BaAg2Hg2O4 (P4/nbm): calculated and measured properties

Volume: lab: 18.11 Å³/atom (diffraction) | calculated: r2SCAN+rVV10 17.87 Å³/atom; PBE 19.15 Å³/atom; r²SCAN 18.33 Å³/atom